Calculated properties

When MgHg2ZnSe4 (R3m) is calculated with DFT-LDA, the calculated band gap is 0.00 eV.
When orthorhombic Sr2Au2ZnSi5 (Amm2, no. 38) (ε_[100] = -0.5%, uniaxial) is calculated with HSE06 hybrid DFT, the calculated band gap is 0.00 eV.
When trigonal Sr3P2 (P-3m1, no. 164) is calculated with HSE06 hybrid DFT, the calculated band gap is 1.18 eV.
When rhombohedral NaAgF6 (R-3, no. 148) is calculated with DFT (PBEsol), the calculated band gap is 1.68 eV.
When orthorhombic Cs2Ag2ZnHgSe4 (C222, no. 21) is calculated with HSE03+SOC, the calculated band gap is 0.95 eV.
When rhombohedral Cs4BeSb2 (R-3m, no. 166) (constrained to the Cs4BeAs2 lattice) is calculated with r²SCAN0, the calculated band gap is 2.85 eV.
When orthorhombic Pb2SnSSe2 (Imm2, no. 44) is calculated with HSE06 hybrid DFT, the calculated band gap is 0.39 eV.
We ran HSE03 on monoclinic Sc6As2PSe3 (C2/m, no. 12) (ε_[100] = -1.2%, uniaxial) and found that its calculated band gap is 0.00 eV.
When Li3Te2 (P4mm) is calculated with HSEsol+SOC, the calculated band gap is 0.00 eV.
We ran B1WC on delafossite AgAlO2 (R-3m, no. 166) (+2.4% isotropic strain within the (10-10) plane) and found that its calculated band gap is 2.59 eV. When unstrained AgAlO2 (3-layer polytype, R-3m) is measured, the band gap is 3.2 eV (powder, diffuse reflectance).
We ran vdW-DF on rhombohedral Ta2AlC (R-3m, no. 166) and found that its calculated band gap is 0.00 eV. When Ta2AlC (211 MAX phase, P63/mmc) is measured, the band gap is 0 eV (a metal, no gap).
When monoclinic ZrTaWMo (Pm, no. 6) is calculated with HSE12s, the calculated band gap is 0.00 eV.
When cubic MgScZnNi (F-43m, no. 216) is calculated with r²SCAN+rVV10, the calculated band gap is 0.00 eV.
We ran HSE06 hybrid DFT on monoclinic Ca2AuGa3 (Cm, no. 8) and found that its calculated band gap is 0.00 eV.
When monoclinic Ta2O5 (C2/m, no. 12) (at a pressure of 12 GPa) is calculated with HSE06 hybrid DFT, the calculated band gap is 3.68 eV. When Ta2O5 (phase not stated) at ambient pressure is measured, the band gap is 3.85 eV (crystalline).
We ran DFT (PBEsol) on rock-salt CaO (Fm-3m) (+1% biaxial strain in the (110) plane) and found that its calculated band gap is 3.49 eV. As measured, unstrained CaO (Fm-3m) has a band gap of 6.9 eV (direct, optical).
When monoclinic Cd3InGa2P3Se3 (Cm, no. 8) is calculated with HSE06 hybrid DFT, the calculated band gap is 1.45 eV.
When hexagonal Tl3AsO4 (P6_3, no. 173) is calculated with DFT (PBEsol), the calculated band gap is 2.42 eV.
We ran HSE06 hybrid DFT on AuMgBi (R-3m) and found that its calculated band gap is 0.00 eV.
When orthorhombic InAlN2 (Pmn2_1, no. 31) (ε_[010] = +0.8%, uniaxial) is calculated with HSE06 hybrid DFT, the calculated band gap is 2.17 eV. As measured, Al0.5In0.5N (alloy, wurtzite, P63mc) has an optical gap of 2.56 eV (film, sputtered on sapphire, degenerate n-type 10^20-10^21 cm-3, Burstein-Moss shifted).
We ran DFT (PBEsol) on orthorhombic RuPtO4 (Cmmm, no. 65) and found that its calculated band gap is 0.00 eV.
When monoclinic Zn6Te5S (Cm, no. 8) is calculated with rVV10, the calculated band gap is 0.54 eV.
We ran HSE12s on trigonal SrRh2As2 (P3_221, no. 154) (remark: doubtful) and found that its calculated band gap is 0.27 eV.
When NiO2 (P63mc) (+1.5% biaxial strain in the (0001) plane) is calculated with optB86b-vdW+U, the calculated band gap is 1.05 eV.
When orthorhombic TiNbAl4 (Amm2, no. 38) is calculated with MS-PBEl, the calculated band gap is 0.00 eV.
We ran DFT (PBEsol) on cubic Ba3ZnO (Pm-3m, no. 221) and found that its calculated band gap is 0.00 eV.
When Cs2KMoF6 (Fm-3m) is calculated with HSEsol, the calculated band gap is 4.05 eV.
When rhombohedral H4GeNCl3 (R3, no. 146) (at a pressure of 1 GPa) is calculated with evGW@r²SCAN, the calculated band gap is 4.46 eV.
When o-HfO2 (Pca2_1, no. 29) (ε_[100] = +0.5%, uniaxial) is calculated with optPBE-vdW, the calculated band gap is 4.38 eV. Experimentally, unstrained HfO2 (phase not stated) has a band gap of 5.68 eV.
When tetragonal LiCuAl2Se4 (I-4, no. 82) is calculated with evGW@r²SCAN, the calculated band gap is 3.34 eV.
We ran SCAN on orthorhombic Ag2ZnSiSe3S (Pmn2_1, no. 31) and found that its calculated band gap is 1.27 eV.
We ran HSE06 hybrid DFT on CsNaOsO4 (I-4) (-1.5% biaxial strain in the (100) plane) and found that its calculated band gap is 2.56 eV.